formula & symmetry & system & functional & result & experiment \\
\hline
rhombohedral Cl6In2KLa & R3, no. 146 & - & DFT-PBEsol & unit-cell parameter a 7.783 angstrom; density ρ 3.053 g/cm^3; average nearest-neighbor distance 2.862 angstrom & - \\
monoclinic C3H6NSb & C2/c, no. 15 & at 3 gigapascals & r2SCAN+D3(BJ) & unit-cell parameter a 10.34 angstrom; cell parameter along the b axis 5.938 angstrom; unit-cell edge length c 15.05 angstrom; density ρ 2.724 g/cm^3; average nearest-neighbor distance 1.193 angstrom; smallest first-neighbour distance of hydrogen 1.084 angstrom & C3H6NSb (C2/c): a = 11.313, b = 6.175, c = 16.701 Å (single crystal, 173 K, single-crystal X-ray diffraction, on the paper's own axes) \\